[DFT-PBE] Ta2CN [P-6m2]: density of states within about 0.4 eV of the Fermi level = 0.490 states/eV per atom
[DFT (LDA)] VSeTe [P-3m1], P-3m1 ordering, 25% unlike pairs: density of states within about 0.4 eV of the Fermi level = 0.602 states/eV per atom, spin polarisation near the Fermi level = -17.18 %, largest spin moment on one atom = 0.968 μB, energy relative to the P-6m2 order with 30% unlike pairs = -21.63 meV/atom
[DFT (r2SCAN)] Pd2Ni6GeSi7 [Pm]: density of states within about 0.4 eV of the Fermi level = 0.280 states/eV per atom
[DFT-PBEsol] Ta3Nb3CN5 [Cm], under biaxial strain of +0.8% in the (001) plane: density of states within about 0.4 eV of the Fermi level = 0.276 states/eV per atom, energy relative to the unstrained cell = 2.739 meV/atom, mean in-plane stress, positive in tension = 5.353 GPa
[rSCAN] Ti3Mo3Ge5 [Cm]: density of states within about 0.4 eV of the Fermi level = 0.749 states/eV per atom
[PBE+D3(BJ)] La3Sn4 [Cmcm], -0.75% uniaxial strain along [010]: density of states within about 0.4 eV of the Fermi level = 0.498 states/eV per atom
[DFT-PBEsol] NiCo2B [Pnma], under biaxial strain of +0.75% in the (001) plane: density of states within about 0.4 eV of the Fermi level = 1.024 states/eV per atom, spin polarisation near the Fermi level = -52.38 %, largest spin moment on one atom = 1.137 μB, energy relative to the unstrained cell = 1.055 meV/atom, mean in-plane stress, positive in tension = 2.564 GPa
[DFT-PBE] NbZr3O8 [R-3m] (remark: doubtful): density of states within about 0.4 eV of the Fermi level = 0.319 states/eV per atom
[DFT-PBE] CoWP [Pnma], at 6 GPa: density of states within about 0.4 eV of the Fermi level = 0.626 states/eV per atom
[DFT-PBEsol] MnFe2Co4Ni5 [Pmmm], at 12 GPa: density of states within about 0.4 eV of the Fermi level = 1.049 states/eV per atom, spin polarisation near the Fermi level = -3.81 %, largest spin moment on one atom = 2.618 μB
[DFT-PBEsol] KCoNiIn9 [P-6m2], +2.4% biaxial strain in the (10-10) plane, other dimensions held (remark: doubtful: the k-mesh, or the interpolation on it, may be too coarse): density of states within about 0.4 eV of the Fermi level = 0.361 states/eV per atom
[RPBE] Ru5GeSi2 [P2/m], under biaxial strain of -3% in the (100) plane, other dimensions fixed (remark: doubtful: the average over energy may be far from the value at the Fermi level itself, and can even change the other way): density of states within about 0.4 eV of the Fermi level = 0.698 states/eV per atom
[DFT (LDA)] Ge4Si5C3 [P3m1], under an applied pressure of 6 GPa (remark: doubtful): density of states within about 0.4 eV of the Fermi level = 0.132 states/eV per atom
[PBE+D3(BJ)] Pt3NbS4Se4 [P3m1]: density of states within about 0.4 eV of the Fermi level = 0.595 states/eV per atom
[DFT (r2SCAN)] Ga3O4 [Fd-3m], -0.8% uniaxial strain parallel to [001]: density of states within about 0.4 eV of the Fermi level = 0.203 states/eV per atom, energy relative to the unstrained cell = 0.307 meV/atom, uniaxial stress, positive in tension = -1.115 GPa
[DFT-PBEsol] BFO [C2/m] (remark: not the ground state): density of states within about 0.4 eV of the Fermi level = 0.577 states/eV per atom, spin polarisation near the Fermi level = -54.26 %, largest spin moment on one atom = 2.777 μB; vs experiment: BiFeO3 (R3c): ordered moment 3.9 μB (for Fe, give or take 0.2, including the spin that spreads onto neighbouring oxygen, at 5 K, by inelastic neutron scattering, on a single crystal)
[DFT-PBE] RuCu3Al8 [C222]: density of states within about 0.4 eV of the Fermi level = 0.396 states/eV per atom
[DFT-PBEsol] Na5LiTe6 [P-62m]: density of states within about 0.4 eV of the Fermi level = 0.362 states/eV per atom
[DFT-PBE] molybdenum(IV) oxide [I41md]: density of states within about 0.4 eV of the Fermi level = 0.283 states/eV per atom
[DFT (LDA)] Si11C [Pm]: density of states within about 0.4 eV of the Fermi level = 0.062 states/eV per atom
[PBE+D3(BJ)] Ti3VS8 [P2/m]: density of states within about 0.4 eV of the Fermi level = 0.376 states/eV per atom, spin polarisation near the Fermi level = 30.80 %, largest spin moment on one atom = 0.808 μB
[DFT-PBE] TaWO4 [P-421m], -1.5% uniaxial strain parallel to [100]: density of states within about 0.4 eV of the Fermi level = 0.359 states/eV per atom
[vdW-DF-cx] B-phase vanadium(IV) oxide: density of states within about 0.4 eV of the Fermi level = 0.420 states/eV per atom, spin polarisation near the Fermi level = 88.29 %, largest spin moment on one atom = 1.089 μB
[DFT-PBE] In3B3P5As [P3m1], +2% strain along the [0001] axis, no transverse cell relaxation: density of states within about 0.4 eV of the Fermi level = 0.134 states/eV per atom, energy relative to the unstrained cell = 5.182 meV/atom, uniaxial stress, positive in tension = 4.355 GPa